Calculated properties

YBiV2O8 (space group I-4); MACE-MPA-0 (machine-learned potential); volume: 13 Å³ per atom
InBNAs (space group R3m, #160), pressure: 2 GPa; SevenNet-0 (machine-learned potential); volume: 15 Å³ per atom
Pb3Ge5 (space group Pm, #6); PET-OMat-S (machine-learned potential); volume: 31 Å³ per atom
Cd2SeTe (space group P-4m2); PET-OMat-S (machine-learned potential); volume: 33 Å³ per atom
CuAu-I Ga0.5Al0.5As; GFN1-xTB (tight binding); volume: 23 Å³ per atom
ordered Sn0.75Si0.25O2 (space group C2/m, #12); PBE; volume: 11 Å³ per atom
HfN (hafnium nitride) (space group P6_3/mmc, #194); PBE; volume: 12 Å³ per atom [expt.: HfN (Fm-3m): volume 11.53 Å³/atom (diffraction)]
NbWS4 (space group Cm, #8), under uniaxial strain of +1.6% in the [001] direction; GFN1-xTB (tight binding); volume: 16 Å³ per atom
ordered Sc0.75In0.25N (space group R-3m, #166), under uniaxial strain of +1.6% in the [0001] direction; PET-OMat-S (machine-learned potential); volume: 12 Å³ per atom
CdZnSSe (space group Pmm2, #25), under uniaxial strain of +0.8% in the [001] direction; Stillinger-Weber (force field); volume: 24 Å³ per atom
HfTi2C3 (space group C2/m, #12), under uniaxial strain of -1% in the [100] direction; PET-MAD-S 1.6 (machine-learned potential); volume: 11 Å³ per atom
Pb5Ge3O8 (space group Cm), at 1 GPa; LDA; volume: 16 Å³ per atom
ZrMoMn (space group Amm2, #38); PBE; volume: 16 Å³ per atom
alpha-cadmium diphosphide; PBE; volume: 24 Å³ per atom [expt.: volume 23.07 Å³/atom (diffraction)]
baddeleyite-type TiO2 (space group P21/c); PBE; volume: 10 Å³ per atom [expt.: volume 8.68 Å³/atom (diffraction)]
CuSe (space group P63mc); PBE+D3(BJ); volume: 20 Å³ per atom [expt.: CuSe (P63/mmc): volume 19.31 Å³/atom (diffraction)]
thortveitite-type cadmium pyroarsenate, under uniaxial strain of -2.4% in the [001] direction; PBEsol; volume: 14 Å³ per atom [expt.: unstrained Cd2As2O7 (C2/m): volume 13.55 Å³/atom (293 K, diffraction)]
gamma-copper(I) chloride, R3m before relaxation; PBE+D3(BJ)+U; volume: 19 Å³ per atom [expt.: volume 19.90 Å³/atom (diffraction)]
InAlAsSb (space group P-4m2, #115); MACE-MPA-0 (machine-learned potential); volume: 29 Å³ per atom
NbWO5 (space group Amm2); PET-OMAD-S (machine-learned potential); volume: 13 Å³ per atom
chalcopyrite zinc germanium phosphide (space group I-42d, #122); r2SCAN; volume: 20 Å³ per atom [expt.: volume 20.05 Å³/atom (diffraction)]
CdZnSi2O6 (space group R3, #146), under biaxial strain of +4.5% in the (0001) plane; r2SCAN; volume: 10 Å³ per atom
Ge2Sb2S2Te3 (space group Cm, #8), pressure: 2 GPa; SevenNet-0 (machine-learned potential); volume: 28 Å³ per atom
CrTiHfN3 (space group P3m1, #156); PET-OMat-S (machine-learned potential); volume: 10 Å³ per atom
K4AgAlSn2 (space group C2/m); PBEsol; volume: 34 Å³ per atom
VHfTaC3 (space group P3m1, #156), under biaxial strain of +0.5% in the (0001) plane; PBE; volume: 11 Å³ per atom
CsEuGa4H4 (space group P2/m, #10); PET-OMat-S (machine-learned potential); volume: 18 Å³ per atom
LaLuY2O6 (space group P3m1, #156); MACE-MPA-0 (machine-learned potential); volume: 14 Å³ per atom
L12-ordered Fe3Au; PBEsol; volume: 13 Å³ per atom
MgAl3 (space group Cmmm, #65), under biaxial strain of +3% in the (001) plane; r2SCAN; volume: 18 Å³ per atom
alpha-quartz silica (space group P3_221, #154), under biaxial strain of -1% in the (0001) plane; PBEsol; volume: 13 Å³ per atom [expt.: unstrained SiO2 (P3221): volume 12.58 Å³/atom (298 K, diffraction)]
SnGe2S3 (space group P3m1, #156); LDA; volume: 20 Å³ per atom